First-principles data

formula; symmetry; case; measured; method; remark; result
PbTiO3; R3m; -; -; HSE06 hybrid DFT; -; calculated band gap 3.6 eV
GaAlP2; R3m; +3% biaxial strain in the (11-20) plane; -; DFT (PBE); -; "lattice parameter a 3.968 Å; unit cell dimension c 78.55 Å; D_calc 3.020 g/cm3; mean nearest-neighbor separation 2.402 Å; shortest bond length from P to its first coordination sphere 2.400 Å; longest P–neighbour distance in the first coordination sphere 2.447 Å"
tetragonal SrSnO3; P4/mbm; -; SrSnO3 (Pnma): volume = 13.07 Å³/atom (diffraction); DFT (PBE); -; atomic volume 14 Å^3/atom
rhombohedral NaInCl4; R-3m; -; -; DFT (PBE); -; atomic volume 25 Å^3/atom
cubic SrTiO3; Pm-3m; +1.5% biaxial strain in the (001) plane; unstrained SrTiO3 (cubic perovskite, Pm-3m): highest zone-centre phonon = 544 cm⁻¹ (single crystal, 300 K, infrared ellipsometry); DFT-LDA; without LO-TO splitting; highest Γ-point phonon frequency 565 1/cm
GeSb2Te4; -; nanosheet; -; PW91; doubtful; E_vac − E_VBM 4.6 eV
tetragonal SrCaV2O6; P4/mmm; -; -; SevenNet-0 (machine-learned potential); -; wavenumber of the lowest-lying optical phonon at the Brillouin zone centre (negative if imaginary) 51.57 1/cm
trigonal InAl2N2As; P3m1; -; -; PET-OMat-S (machine-learned potential); -; atomic volume 16 Å^3/atom
trigonal SbGaN2; P3m1; -; -; DFT (PBE); -; atomic volume 17 Å^3/atom
monoclinic HfSiN2O; Cc; -; -; r²SCAN+rVV10; -; calculated band gap 4.0 eV
orthorhombic GeMoO5; Pmn21; [010] axis strained uniaxially by -1.5%; -; DFT (PBEsol); -; "lattice parameter a 3.717 Å; length of lattice vector b 3.630 Å; unit cell dimension c 12.55 Å; D_calc 4.873 g/cm3; mean nearest-neighbor separation 1.835 Å; shortest bond length from Ge to its first coordination sphere 1.815 Å"
tetragonal ordered Si0.75Sn0.25; P-4m2; -; -; DFT-LDA; without LO-TO splitting; highest Γ-point phonon frequency 459 1/cm
tetragonal Hg2MgSeTe2; I-4m2; -; -; DFT (PBE); -; atomic volume 34 Å^3/atom
W2Se3Te; P3m1; -3% uniaxial strain along [11-20]; -; optB88-vdW; -; atomic volume 22 Å^3/atom
monoclinic Pt3Cd4; C2/m; fixed Ni3Cd4 cell; -; DFT (PBE); -; "mean nearest-neighbor separation 2.597 Å; mean first-shell distance at the Pt site 2.703 Å"
LiAlS2; P3m1; +3% biaxial strain in the (0001) plane; -; WC; -; wavenumber of the lowest-lying optical phonon at the Brillouin zone centre (negative if imaginary) 89.11 1/cm
PbSi2N4; Cc; -; -; PET-OMAD-S (machine-learned potential); -; formation energy per atom -0.3 eV per atom
tetragonal Cu2OSe; P-4m2; -; -; PBE+D3(BJ); -; "density of electronic states g(E) within roughly 0.2 eV on either side of the Fermi level 0.441 states/eV per atom; Fermi velocity averaged over the Fermi surface 4.597 10⁵ m/s"
trigonal MgSiN2; P3m1; -; MgSiN2 (Pna21): shear modulus = 113 GPa (powder), Young's modulus = 281 GPa (powder); DFT (PBE); -; "G_Hill 82.14 GPa; E_Hill 208.3 GPa; C11 285.2 GPa; C12 103.7 GPa; C13 64.47 GPa"
rhombohedral TaMnB4; R3m; (0001) biaxial strain, ε = -2%; -; DFT (PBEsol); -; out-of-plane strain normal to (0001) 1.082 %
monoclinic ordered Ga0.75Al0.25N; Cm; (001) biaxial strain, ε = +1%; -; GFN1-xTB (tight binding); -; atomic volume 13 Å^3/atom
orthorhombic ordered Sn0.5Ge0.5S; Pmn21; -; -; rev-vdW-DF2; -; "lattice parameter a 3.848 Å; length of lattice vector b 10.88 Å; unit cell dimension c 4.334 Å; D_calc 4.676 g/cm3; mean nearest-neighbor separation 2.557 Å"
rhombohedral Ga2AlInO6; R3; P = 4 GPa; -; DFT (PBEsol); -; directionally averaged hole effective mass (harmonic mean) 1.706 m_e
cubic Sr2HfTiO6; Fm-3m; -; -; DFT (PBEsol); -; energy relative to the Amm2 phase -9.60 meV/atom